Within HLE16, SrAuP (001) (P2₁3, #198) (d_slab = 9.8 Å) is found to have a VBM depth below vacuum of 4.62 eV.
Within PBEsol+D3(BJ), a (110) film of KNa2P (about 8 Å thick (on the ordered crystal's own axes)) is found to have a VBM depth below vacuum of 3.10 eV.
Within MVS, Y₂S₂Se (100) (Immm, #71) (d_slab = 12.0 Å) is found to have a VBM depth below vacuum of 5.10 eV.
The (100) facet of zirconium(IV) selenide (ZrSe₂) (Pca2₁, #29) (d_slab = 13.3 Å) was studied in PBEsol, where its VBM depth below vacuum equals 4.10 eV. When ZrSe2 (P-3m1) is measured, the ionisation energy is 6.12 eV (single crystal, (001) face, photoemission).
Pd₂TeSe₂S (100) (P2₁, #4) (d_slab = 6.1 Å) was studied in r2SCAN, where its VBM depth below vacuum equals 5.12 eV.
Within r²SCAN+D3(BJ), Mg₂CdZnSe₄ (010) (Cm, #8) (d_slab = 4.2 Å) is found to have a VBM depth below vacuum of 6.42 eV.
Within HSE12s, the (100) facet of cadmium diarsenide (CdAs₂) (P2₁/c, #14) (d_slab = 9.6 Å) is found to have a VBM depth below vacuum of 4.54 eV.
KAuS₃ (001) (C2/c, #15) (d_slab = 3.4 Å) was studied in r2SCAN, where its VBM depth below vacuum equals 5.19 eV.